At the DFT-PBEsol level, MgGeO3 ilmenite (uniaxially strained by +0.5% along [0001]) shows an average volume per atom of 9.8 Å³/atom. As measured, unstrained MgGeO3 (R-3) has a volume of 9.67 Å³/atom (diffraction).